{"compound": "ordered Pd5In0.5Ga0.5As", "space_group": "P4/mmm, tetragonal", "method": "r²SCAN", "shear modulus [GPa]": 61, "Young's modulus [GPa]": 164}
{"compound": "Y7AlTcSi7O28", "space_group": "P1, triclinic", "system": "(1-10) surface plane", "method": "r²SCAN", "remark": "may be polar", "surface energy [J/m²]": 1.22}
{"compound": "CaSmNi2Ga2", "space_group": "P4mm", "method": "r²SCAN", "density [g/cm³]": 6.32, "energy above competing phases [meV/atom]": 45, "states at Fermi level [per eV per atom]": 0.70}
{"compound": "zinc titanium nitride", "space_group": "P2_1, monoclinic", "system": "(10-2) surface plane", "method": "r²SCAN+rVV10", "surface energy [J/m²]": 1.78}
{"compound": "Bi2Ni9S8", "space_group": "P4/mmm", "method": "r²SCAN", "shear modulus [GPa]": 47, "Young's modulus [GPa]": 124}
{"compound": "ordered LaGe0.5Si0.5", "space_group": "P2_1/m, monoclinic", "system": "(10-2) surface plane", "method": "r²SCAN", "surface energy [J/m²]": 0.88}
{"compound": "γ-CaP2O6", "space_group": "Cc", "system": "(010) surface", "method": "r²SCAN", "remark": "perhaps lowered by a distortion", "surface energy [J/m²]": 0.88}
{"compound": "Ba2CdAs2", "space_group": "Cmc2_1, orthorhombic", "method": "DD-RSH-CAM with spin-orbit coupling", "calculated excess of the least direct gap over the band gap by DD-RSH-CAM [eV]": 0.00}
{"compound": "RbMg4AlV4Si16O48", "space_group": "P-1", "method": "r²SCAN", "density [g/cm³]": 2.77, "cohesive energy [eV/atom]": 6.16}
{"compound": "ZrSiSb", "space_group": "P4/nmm", "system": "(001) surface", "method": "the study of adsorption in HSE06+D4 (starting from r²SCAN's structures)", "adsorption energy of H by HSE06+D4 [eV]": -0.26}
{"compound": "Zr2NiSi4Te2", "space_group": "I4/mmm, tetragonal", "system": "(001) surface plane", "method": "r²SCAN", "remark": "on (001), next to Te and Zr", "barrier to splitting gaseous H2 in r2SCAN [eV]": 2.06, "transition-state energy for splitting H2 in r2SCAN [eV]": 2.06}
{"compound": "Tm3AlO6", "space_group": "P2_1/c, monoclinic", "method": "HSE06", "remark": "4f levels left out", "calculated band gap [eV]": 6.92}
{"compound": "Lu14AgBi16InO48", "space_group": "P1, triclinic", "method": "r²SCANh", "calculated band gap [eV]": 1.85}
{"compound": "NaCd2ScHf2S8", "space_group": "P222_1, orthorhombic", "method": "r²SCAN+rVV10", "bulk modulus [GPa]": 70}
{"compound": "AcBO3", "space_group": "P2_1/m, monoclinic", "method": "r²SCAN", "shear modulus [GPa]": 43, "Young's modulus [GPa]": 113}
{"compound": "CsNa2CaPt6B2", "space_group": "P6/mmm, hexagonal", "method": "r²SCAN", "formation energy [eV per atom]": -0.53}
{"compound": "Mg12Pt9Zn4", "space_group": "F-43m, cubic", "method": "r²SCAN", "density [g/cm³]": 9.12, "energy above competing phases [meV/atom]": 45, "cohesive energy [eV/atom]": 3.80, "states at Fermi level [per eV per atom]": 0.27}
{"compound": "ScZr3C4", "space_group": "Pm-3m, cubic", "system": "(100) surface plane", "method": "r²SCAN", "surface energy [J/m²]": 1.70}
{"compound": "CsPt5Ga8", "space_group": "P4/mbm, tetragonal", "method": "RPBE", "remark": "on (001)", "double layer's capacitance in RPBE [μF/cm²]": 12.5, "potential of zero charge in RPBE [V]": -2.25}
{"compound": "ThZrAs2", "space_group": "R-3m", "method": "r²SCAN", "mean surface energy of the equilibrium shape [J/m²]": 0.80, "share of the equilibrium shape on its main form of face [%]": 100, "flatness of the equilibrium shape": 1.01, "elongation of the equilibrium shape": 1, "sphericity of the equilibrium shape": 0.81, "formation energy of a 5 nm particle [eV per atom]": -1.251}
{"compound": "Cs2SnTe3", "space_group": "C2/m, monoclinic", "system": "(010) surface plane", "method": "r²SCAN", "surface energy [J/m²]": 0.10}
{"compound": "ZrTe3O8", "space_group": "Ia-3, cubic", "method": "HSE06", "magnetic moment [μB per atom]": 0.00}
{"compound": "Ni3Ga2Si4", "space_group": "Immm, orthorhombic", "system": "(101) surface plane, no spin", "method": "r²SCAN", "surface energy [J/m²]": 1.34}
{"compound": "PtTe", "space_group": "P63/mmc", "system": "compare: structure", "method": "PBEsol", "band gap in PBEsol [eV]": 0.00, "measured": "PtTe (R-3m): band gap 0 eV (a metal, no gap)"}
{"compound": "AgTa3V2O13", "space_group": "R-3c, rhombohedral", "method": "r²SCAN", "magnetic moment [μB per atom]": 0.00}
{"compound": "rock-salt ThN", "space_group": "Fm-3m", "method": "r²SCAN", "bulk modulus [GPa]": 187, "measured": "bulk modulus 175 GPa (high-pressure X-ray diffraction)"}
{"compound": "Sr3TiN3H", "space_group": "Cmcm, orthorhombic", "method": "HSE06", "calculated band gap [eV]": 1.64}
{"compound": "Rb4Sr2ZrNbO7N", "space_group": "P1", "method": "r²SCAN+rVV10", "density [g/cm³]": 4.16, "energy above competing phases [meV/atom]": 71, "cohesive energy [eV/atom]": 5.23}
{"compound": "Ce3CdAlS7", "space_group": "P6_3, hexagonal", "system": "(10-10) surface plane", "method": "r²SCAN", "remark": "on (10−10), C next to Cd, H to Cd and S", "barrier to splitting adsorbed CH4 in r2SCAN [eV]": 1.62, "barrier to splitting gaseous CH4 in r2SCAN [eV]": 1.43, "transition-state energy for splitting CH4 in r2SCAN [eV]": 1.43}
{"compound": "V5As2Se2", "space_group": "C2/m, monoclinic", "method": "r²SCAN", "largest atomic moment [μB]": 1.44, "magnetisation [T]": 0.00, "size of the spin polarisation at Fermi level [%]": 0.00}
{"compound": "Tl2WO6", "space_group": "P321, trigonal", "method": "r²SCAN", "density [g/cm³]": 9.53, "energy above competing phases [meV/atom]": 34, "cohesive energy [eV/atom]": 4.67}
{"compound": "KAlSiTeSe3", "space_group": "P1, triclinic", "method": "HSE06", "calculated least direct gap [eV]": 2.80, "calculated band gap with spin-orbit coupling [eV]": 2.80}